First-principles data

| formula | space group | case | functional | result | measured |
|---|---|---|---|---|---|
| monoclinic CsH₂N | Cm, monoclinic | - | GLLB-SC | calculated smallest direct gap 5.185 eV | - |
| 1T-tin(IV) selenide | - | under +4.5% shear between [11-20] and [1-100] | DD-r²SCANH | calculated smallest direct gap 2.102 eV | unstrained SnSe2 (CdI2 type, P-3m1): smallest direct gap 1.97 eV (single crystal, 77 K, allowed direct transitions, optical absorption edge) |
| orthorhombic AlB₄N₅ | Imm2, orthorhombic | +2% equibiaxial strain in (001), other strain components zero | TASK | calculated smallest direct gap 4.432 eV | - |
| monoclinic ordered Ga₀.₂₅Al₀.₇₅N | C2/m, monoclinic | -3% equibiaxial strain in (001), other strain components zero | HSE | calculated smallest direct gap 5.705 eV | Ga0.25Al0.75N (alloy, wurtzite, P63mc): band gap 5.25 eV (film, 300 K, deep-UV photoluminescence) |
| trigonal BaSnV₂O₈ | P-3m1, trigonal | - | HISS+SOC | calculated smallest direct gap 6.015 eV; shear modulus (Hill average) 32.76 GPa; Young's modulus (Hill average) 86.09 GPa; elastic constant C11 153.1 GPa; elastic constant C12 75.01 GPa; elastic constant C13 41.77 GPa | - |
| monoclinic Cs₄AuCuAs₂ | C2/m, monoclinic | under 2 GPa pressure | DD-r²SCANH | calculated smallest direct gap 1.915 eV | - |
| trigonal Cd₄Hg₂STe₅ | P3m1, trigonal | ε_biax = -2% in the (0001) plane | M08-HX | calculated smallest direct gap 2.404 eV | - |
| Sc2SSeH2 | P-3m1 | - | WC | calculated smallest direct gap 0.959 eV | - |
| CaZn2P2 | P-3m1 | +4.5% uniaxial strain along [11-20], other dimensions held | TASK | calculated smallest direct gap 1.604 eV | - |
| Li2CdPbBr6 | R3 | - | HISS | calculated smallest direct gap 4.508 eV | - |
| Mg2HgZn5Se8 | P3m1 | +3% uniaxial strain along [11-20] | HSE | calculated smallest direct gap 1.437 eV; energy relative to the unstrained cell 4.225 meV/atom; uniaxial stress, positive in tension 1.807 GPa | - |
| hexagonal trimagnesium dinitride (Mg₃N₂) | P6₃/mmc, hexagonal | -2.25% equibiaxial strain in (0001), other strain components zero | HSE12 | calculated smallest direct gap 3.149 eV; energy relative to the unstrained cell 13.60 meV/atom; mean in-plane stress, positive in tension -8.259 GPa | unstrained Mg3N2 (anti-bixbyite, Ia-3): band gap 2.8 eV |
| tetragonal PbGaAlO₄ | P4/nbm, tetragonal | - | HSE | calculated smallest direct gap 3.609 eV | - |
| trigonal KRhS₂ | P-3m1, trigonal | - | GGA-PBEsol | calculated smallest direct gap 1.217 eV | - |
| Al3PAs2 | I-4m2 | +1.6% biaxial strain in the (110) plane | DFT-LDA | calculated smallest direct gap 1.669 eV | - |
| CuAu-ordered Ga₀.₅Al₀.₅N | P-4m2, tetragonal | under +3.38% shear between [100] and [001] | PBEsol+D3(BJ) | calculated smallest direct gap 2.905 eV | - |